Co$_3$Eu$_2$O$_8$ in C2/m
functional: r2SCAN+U
O 2p electron count per atom (filled states): 4.9
occupied O 2p band centre relative to the VBM: -3.06 eV

Mo$_2$O$_8$PrTl in Pbcn
functional: DFT-HSE06
remark: 4f levels left out
calculated E$_g$^dir: 4.52 eV
calculated band-gap energy (incl. SOC): 4.34 eV
calculated minimum vertical band gap in the presence of SOC: 4.50 eV

Cl$_3$Cs$_8$F$_3$O in R$\bar{3}$m
functional: r2SCAN+rVV10 shifted to the HSE06 gap
direct-transition absorption onset at α = 1 × 10⁴ cm⁻¹: 3.08 eV
calculated absorption threshold measured from the band-gap energy: 0.08 eV
direct-transition absorption onset at α = 10 × 10⁴ cm⁻¹: 3.54 eV
direct absorption coefficient at 589 nm: 0.00 per μm
η$_{max}$ of an ideal 0.5 μm thick solar cell (direct transitions only): 3.5 %

Au$_2$Cs$_2$S$_4$Sn in Fddd
functional: r2SCAN+rVV10
volume: 30 Å³/atom
measured: volume 29.98 Å³/atom (diffraction)

GeIr$_4$Sn$_3$ in Pm
functional: DFT-r2SCAN
Drude plasma energy ħΩ_p: 5.48 eV
v$_F$,rms: 7.78 ×10⁵ m/s
figure of merit ρ$_{0λ}$: 13.3 ×10⁻¹⁶ Ω m²
plasma frequency along the direction where it is lowest: 4.04 eV
largest principal plasma frequency: 6.29 eV
ρ$_{0λ}$ along the best axis: 10.4 ×10⁻¹⁶ Ω m²

Au$_{12}$Ba in I4/mmm
functional: DFT-r2SCAN
shear elastic modulus: 17.3 GPa
E: 49.4 GPa
Poisson coefficient: 0.43
ρ: 16.2 g/cm³
B: 117 GPa
elastic anisotropy index Aᵁ: 2.1

Bi2ScAlO6 in P21/c
functional: DFT-r2SCAN
C$_{11}$: 273 GPa
C$_{12}$: 157 GPa
C$_{13}$: 134 GPa
C$_{22}$: 246 GPa
C$_{23}$: 120 GPa
C$_{33}$: 292 GPa

Al$_2$La$_3$Sn$_3$ in Cmcm
functional: DFT-r2SCAN
lanthanum 5d density of states at the Fermi energy per eV per lanthanum atom: 0.72
lanthanum 4f density of states at the Fermi energy per eV per lanthanum atom: 0.060
aluminum 3p density of states at the Fermi energy per eV per aluminum atom: 0.20
tin 5s density of states at the Fermi energy per eV per tin atom: 0.015
tin 5p density of states at the Fermi energy per eV per tin atom: 0.24

SSr$_5$Te$_4$ in I4/mmm
functional: r2SCAN+rVV10
C$_{11}$: 69.2 GPa
C$_{12}$: 33.9 GPa
C$_{13}$: 11.5 GPa
C$_{33}$: 93.7 GPa
C$_{44}$: 17.6 GPa
C$_{66}$: 40.6 GPa

CuNiV4O12 in C2
functional: r2SCAN+U
volume: 13 Å³/atom

Te$_2$Y$_5$Zn$_2$ in Cmce
functional: r2SCAN+rVV10
C$_{11}$: 114 GPa
C$_{12}$: 39.4 GPa
C$_{13}$: 36.6 GPa
C$_{22}$: 113 GPa
C$_{23}$: 43.0 GPa
C$_{33}$: 99.2 GPa

Ag$_9$Al$_2$Ga in P4/mmm
functional: DFT-r2SCAN
formation energy: 0.0 eV atom⁻¹

H$_6$Li$_2$N$_3$Rb in Cmcm
functional: r2SCAN+rVV10 shifted to the HSE06 gap
RI (long-wavelength limit): 1.62
ε$_∞$: 2.63
n at 589 nm: 1.65
double refraction at long wavelengths: 0.059
birefringence at a wavelength of 589 nm: 0.086
reciprocal dispersive power: 29

C$_4$H$_4$CuIN$_2$S in P$\bar{1}$
functional: r2SCAN+rVV10
Cu–I nearest-neighbor distance: 2.64 Å

Al$_2$Ru$_3$Zr in P4/mmm
functional: DFT-r2SCAN
product of resistivity and electron mean free path along the least favourable axis: 9.47 ×10⁻¹⁶ Ω m²

K2ZnSnF6 in R-3
functional: DFT-r2SCAN
energy above the ground-state hull: 99 meV/atom
energy of cohesion: 3.85 eV atom⁻¹
ρ: 3.91 g/cm³
ΔH$_f$ (incl. SOC): -2.671 eV atom⁻¹

CuPt$_4$Y in F$\bar{4}$3m
functional: DFT-r2SCAN
closest Pt–Pt contact distance: 2.62 Å
Pt–Cu nearest-neighbor distance: 3.09 Å
Y–Pt nearest-neighbor distance: 3.10 Å

Br$_{12}$Cu$_5$Mn in C2/m
functional: r2SCAN+U+rVV10
CBM effective mass: 2.80 m₀

K2Na2TeS in P4mm
functional: r2SCAN+rVV10
electric field gradient (EFG) V$_{zz}$ at sodium nuclei: 0.43 ×10²¹ V/m²
η of the EFG at Na: 0.88
magnitude of e²qQ/h at the Na site: 1.09 MHz
highest zero-field quadrupole resonance frequency of the Na nuclei: 0.612 MHz
electric field gradient (EFG) V$_{zz}$ at tellurium nuclei: 8.73 ×10²¹ V/m²
η of the EFG at Te: 0.00

F$_6$KNbRb in P$\bar{3}$1c
functional: DFT-r2SCAN
energy above the ground-state hull: 39 meV/atom
energy of cohesion: 4.71 eV atom⁻¹
ρ: 3.13 g/cm³

MoNbRhTi in P4mm
functional: DFT-r2SCAN
volume: 16 Å³/atom

AuNiScZn in F$\bar{4}$3m
functional: DFT-r2SCAN
real part of the dielectric function at 633 nm: -6.0
imaginary relative permittivity (2nk) at 633 nm: 11

C$_2$CoY in Amm2
functional: DFT-r2SCAN
absorptive part of the interband relative permittivity at 0.5 eV: 6.7
absorptive part of the interband relative permittivity at 0.75 eV: 24
absorptive part of the interband relative permittivity at 1 eV: 17
absorptive part of the interband relative permittivity at 1.25 eV: 16
absorptive part of the interband relative permittivity at 1.5 eV: 12
absorptive part of the interband relative permittivity at 2 eV: 11

CoRuS4 in P21/c
functional: DFT-r2SCAN
site-resolved magnetic moment (Co): 1.05 μB
site-resolved magnetic moment (Ru): -0.04 μB

Sr2Fe4CP3 in Amm2
functional: DFT-r2SCAN
Fe 3d electron count per atom (filled states): 6.8
centre of gravity of the occupied Fe 3d states with respect to the Fermi energy: -2.84 eV
C 2p electron count per atom (filled states): 3.6
centre of gravity of the occupied C 2p states with respect to the Fermi energy: -4.02 eV
P 3p electron count per atom (filled states): 4.2
centre of gravity of the occupied P 3p states with respect to the Fermi energy: -4.15 eV

C$_{14}$H$_{14}$Cl$_2$CoN$_4$ in P2$_1$
functional: r2SCAN+rVV10
volume: 10 Å³/atom

Fe$_2$NbO$_{24}$P$_6$V$_3$ in P1
functional: DFT-HSE06
calculated electronic band gap: 2.6 eV

AsGePSi in P3m1
functional: DFT-HSE06
calculated E$_g$^dir: 1.75 eV
calculated band-gap energy (incl. SOC): 0.71 eV

MoCo3Ga2 in P4/mmm
functional: DFT-r2SCAN
volume dependence of the magnetic moment, ∂ln m/∂ln V: 3.23
B: 170 GPa

In$_3$Pd$_4$Zn in P4/mmm
functional: DFT-r2SCAN
absorptive part of the interband relative permittivity at 3 eV: 8.0
absorptive part of the interband relative permittivity at 5 eV: 6.8

Ag$_2$PdY in I4/mmm
functional: DFT-r2SCAN
free-carrier plasma energy without interband screening: 4.71 eV
minimum unscreened plasma energy over polarizations: 3.96 eV
ħω of the lowest plasmon: 9.24 eV
negative of the ratio of the real to the imaginary part of the permittivity at 633 nm: 0.02
α$_s$ (opaque sample): 47 %
luminous transmittance T$_{lum}$ for a 10 nm thin film: 31 %

Br$_3$INb in Immm
functional: r2SCAN+rVV10
electric field gradient (EFG) V$_{zz}$ at niobium nuclei: 1.26 ×10²¹ V/m²
η of the EFG at Nb: 0.02
magnitude of e²qQ/h at the Nb site: 9.76 MHz
highest zero-field quadrupole resonance frequency of the Nb nuclei: 1.63 MHz
electric field gradient (EFG) V$_{zz}$ at iodine nuclei: -42.0 ×10²¹ V/m²
η of the EFG at I: 0.32